DFT results

At the optB88-vdW level, the tin silicide SnSi2 (Imma, #74) (-0.75% biaxial strain in the (001) plane) shows a theoretical VBM–CBM gap of 0.00 eV.
At the PBEsol+DMFT level, the titanium zinc nitride Ti2ZnN (R-3m, #166) shows a theoretical VBM–CBM gap of 0.00 eV.
At the SCAN level, ordered PbGe0.75Sn0.25 (P3m1, #156) shows a theoretical VBM–CBM gap of 0.00 eV.
According to LDA, GeSiCSn (P3m1) has a theoretical VBM–CBM gap of 0.00 eV.
According to HSE06+D3, CdI2-type vanadium diiodide (P-3m1, #164) has a theoretical VBM–CBM gap of 3.54 eV.
At the GGA-PBEsol level, ZrCdNAs (R-3m, #166) (on the lattice of ThCdNAs) shows a theoretical VBM–CBM gap of 0.00 eV.
According to HISS, the cadmium tin iodide CdSn2I6 (C2/m, #12) (-0.5% uniaxial strain along [100]) has a theoretical VBM–CBM gap of 2.44 eV.
According to DD-RSH-CAM, 8H-zinc sulfide (+1.6% biaxial strain in the (11-20) plane, other dimensions held) has a theoretical VBM–CBM gap of 3.85 eV. In the lab, unstrained ZnS (8H, P63mc) shows a band gap of 3.83 eV.
According to HSE, ordered VMo0.5W0.5 (Pmmm, #47) has a theoretical VBM–CBM gap of 0.00 eV.
At the optB86b-vdW level, Cu3AsS4 (P-43m) (+1% biaxial strain in the (111) plane) shows a theoretical VBM–CBM gap of 0.00 eV. Measurements on unstrained Cu3AsS4 (Pmn21) find a band gap of 1.24 eV.
According to HSE, Ge2As2Te5 (P-3m1, #164) (-0.8% biaxial strain in the (10-10) plane) has a theoretical VBM–CBM gap of 0.40 eV.
According to HSE, germanium dioxide (I41/amd, #141) has a theoretical VBM–CBM gap of 4.57 eV. Measurements on GeO2 (rutile, P42/mnm) find a band gap of 4.68 eV (10 K, optical absorption).
At the HISS level, the potassium magnesium copper sulfide KMgCuS2 (P2/c, #13) (at 3 GPa) shows a theoretical VBM–CBM gap of 3.79 eV.
According to HSE, MgAg2SiTe4 (I-42m, #121) has a theoretical VBM–CBM gap of 1.43 eV.
At the r²SCAN0 level, brookite TiO2 (Pbca) (+4.5% shear strain between [100] and [001]) shows a theoretical VBM–CBM gap of 4.97 eV. In experiments on unstrained TiO2 (brookite, Pbca), the band gap is 3.2 eV.
According to r²SCAN, cubic zinc selenide (+2% biaxial strain in the (110) plane, other dimensions held) has a theoretical VBM–CBM gap of 1.63 eV. When ZnSe (F-43m) is measured, the band gap is 2.7 eV (p-type).